| Formula | Symmetry | Case | expt. | Method | Remark | Calculated band gap [eV] |
|---|---|---|---|---|---|---|
| Pb4SSnTe4 | I4/mmm | -2.4% uniaxial strain along [001] | - | EV93 | - | 0.6 |
| CuBiTe | C2/c | - | - | BEEF-vdW | - | 0.0 |
| Ag2SSe3SiZn | Cm | -2.4% biaxial strain in the (001) plane | - | WC | - | 0.9 |
| A7 phosphorus | - | +1% uniaxial strain along [1-100], other dimensions held | unstrained P (black, Cmce): band gap 0.34 eV (298 K, thermal gap) | r²SCAN | - | 0.0 |
| GeNi7 | P-6m2 | +3.6% biaxial strain in the (0001) plane, other dimensions held | - | r²SCAN | - | 0.0 |
| Co2Ga2Ir2MnZn | P4mm | - | - | HISS | - | 0.0 |
| GeSb4Se7 | P-3m1 | at 2 GPa | - | vdW-DF-cx | - | 0.0 |
| alpha-lithium antimonide | - | +3.6% biaxial strain in the (0001) plane | Li3Sb (hexagonal, P63/mmc): band gap 1.0 eV (n-type photocathode) | optB88-vdW | - | 0.8 |
| Co4In3Mn | R-3m | +0.5% biaxial strain in the (0001) plane | - | PBEsol+DMFT | - | 0.0 |
| YPt4Ag | F-43m | - | - | LDA (VWN) | - | 0.0 |
| Mg2PbSeTe2 | P3m1 | at 2 GPa | - | GGA-PBEsol | - | 0.6 |
| Al3As2B4N5 | Imm2 | - | - | mBEEF | - | 0.0 |
| MgO3V | Cmcm | +1.6% biaxial strain in the (100) plane | - | GGA-PBEsol | - | 1.0 |
| Ge3Y | Cmcm | at 2 GPa | - | HSE06 | - | 0.0 |
| As4MgS8 | P-1 | - | - | rev-vdW-DF2 | - | 0.0 |
| ReWCr10 | P-1 | +3% biaxial strain in the (001) plane | - | r²SCAN | - | 0.0 |
| AgBiOSe | P4/nmm | - | band gap 0.95 eV (powder, diffuse reflectance) | r²SCAN+rVV10 | - | 0.6 |
| Ge2HfO8Si | Pmmm | on the lattice of Ge2TiSiO8 | - | HSE06 | - | 3.7 |
| Ca2BiInS5 | Cmc21 | at 2 GPa | - | HSE06 | - | 2.4 |
| CrFe2Ru | I4/mmm | - | - | BEEF-vdW | doubtful | 0.0 |
| BiK4Na2Sb | P-6m2 | -3.6% uniaxial strain along [1-100] | - | GLLB-SC | - | 1.4 |
| F6NiRh | R-3 | on the lattice of GeRhF6 | - | HSE06 | doubtful | 2.0 |
| MgPt4Ti3 | R-3m | on the lattice of MgTi3Co4 | - | v2-sregTM | - | 0.0 |
| B4MgSi | Cmmm | - | - | GGA-PBEsol | - | 0.0 |